Compound, Space group, Case, Method, Remark, Result, expt.
corundum-type In₂O₃, No. 167, -, PET-OMat-S (machine-learned potential), -, V/N 13.3 Å^3/atom, volume 12.61 Å³/atom (diffraction)
Al₃Pd₄Si, No. 146, same cell size and shape as Pd₄Ga₃Si, DFT (PBE), -, electronic DOS in a window of about ±0.2 eV centered on the Fermi energy 0.210 states/eV per atom, -
W₂NbTaC₄, No. 10, +0.5% (100) biaxial strain, DFT (PBE), -, V/N 10.9 Å^3/atom, -
Sb₂SeTe₂, No. 160, -, PBE+D4, -, computed E_gap 0.16 eV, "Sb2SeTe2 (alloy, R-3m): band gap 0.42 eV (98 K, FTIR)"
SnGe3S4, Pm, -, HSE03, -, computed E_gap 1.33 eV, "Ge0.75Sn0.25S (Pnma): band gap 1.4 eV (nanostructure, diffuse reflectance)"
Co₂Sc₂N₃Cl₃, No. 187, -, DFT (PBE), not the ground state, ρ_calc 3.877 g cm⁻³; nearest-neighbor distance averaged over all atoms 2.162 Å; a-axis length 3.517 Å; unit-cell edge length c 14.24 Å; d_avg (Co site to first-shell neighbours) 2.022 Å, -
Mg₂AsI, No. 160, -, r2SCAN+D3(BJ), -, V/N 31.1 Å^3/atom, -
Cs3RbF4, Cmmm, -, DFT (PBE), -, bulk modulus B 21 GPa, -
In₂CaSi₂, No. 99, "(001) in-plane biaxial strain of +2%, no out-of-plane cell relaxation", WC, -, electronic DOS in a window of about ±0.2 eV centered on the Fermi energy 0.212 states/eV per atom, -
Cd₂SrO₃, No. 65, -, CHGNet 0.3.0 (machine-learned potential), -, V/N 16.8 Å^3/atom, -
Au₂LiSb₂, No. 139, -, PET-MAD-S 1.6 (machine-learned potential), -, formation energy from the elements -0.05 eV per atom, -
C, -, 2D form, DFT (PBEsol), -, a-axis length 2.461 Å; nearest-neighbor distance averaged over all atoms 1.421 Å; thickness between the outermost atoms 0.000 Å, -